MgCr2O4 (I41/amd): calculated and measured properties

### Volume
| source | value | notes |
|---|---|---|
| GGA-PBE | 10.54 Å³/atom | calculated |
| PBE+U | 10.85 Å³/atom | calculated |
| r²SCAN | 10.33 Å³/atom | calculated |
| GGA-PBEsol | 10.17 Å³/atom | calculated |
| measured | 10.31 Å³/atom | diffraction |

### Lattice constant c
| source | value | notes |
|---|---|---|
| GGA-PBE | 8.264 Å | calculated |
| PBE+U | 8.424 Å | calculated |
| GGA-PBEsol | 8.106 Å | calculated |
| r²SCAN | 8.258 Å | calculated |
| measured | 8.315 Å | 5.7 K, synchrotron X-ray powder diffraction |

### Lattice constant a
| source | value | notes |
|---|---|---|
| GGA-PBEsol | 5.927 Å | calculated |
| GGA-PBE | 5.977 Å | calculated |
| r²SCAN | 5.925 Å | calculated |
| PBE+U | 6.005 Å | calculated |
| measured | 5.894 Å | 5.7 K, synchrotron X-ray powder diffraction |
| measured | 5.892 Å | diffraction |
| measured | 5.896 Å | 10 K, high-resolution neutron powder diffraction |